DFT results

[GLLB-SC] cubic boron arsenide: calculated minimum direct band gap = 3.858 eV [experimental value: smallest direct gap = 4.12 eV (zinc blende, 300 K, spectroscopic ellipsometry)]
[HISS+SOC] AsLaSSr in No. 160: calculated minimum direct band gap = 1.818 eV
[HSE03] AuOScSe in No. 67: calculated minimum direct band gap = 0.663 eV
[hybrid DFT (HSE06)] Br5GaK4 in No. 79: calculated minimum direct band gap = 4.350 eV
[r2SCAN+D4] AsBeK2PRb2 in No. 160: calculated minimum direct band gap = 1.342 eV
[WC] CuGaI4 in No. 82, cell parameters taken from CuAlI4: calculated minimum direct band gap = 1.708 eV
[hybrid DFT (HSE06)] AlGa4InP6 in No. 156: calculated minimum direct band gap = 1.813 eV
[HSE03] AsN6PZn4 in No. 8, +2% biaxial strain parallel to (010): calculated minimum direct band gap = 3.388 eV
[r2SCAN+D4] Ag3PS4 in Pmn21, +1% biaxial strain in the (100) plane, other dimensions held: calculated minimum direct band gap = 1.536 eV [experimental value: unstrained Ag3PS4 (Pmn21): band gap = 2.43 eV (powder, diffuse reflectance)]
[LDA (VWN)] wurtzite aluminum phosphide in No. 186, at 6 gigapascals: calculated minimum direct band gap = 2.464 eV [experimental value: AlP (F-43m) at ambient pressure: smallest direct gap = 3.55 eV (300 K)]
[HSE03] ordered Ga0.6In0.4P0.8Sb0.2 in No. 8, cell parameters taken from Ga3In2As4Sb: calculated minimum direct band gap = 0.559 eV
[HSE12s] ordered CaSe0.25Te0.75 in No. 65, uniaxial [010] strain of +1.5%: calculated minimum direct band gap = 2.374 eV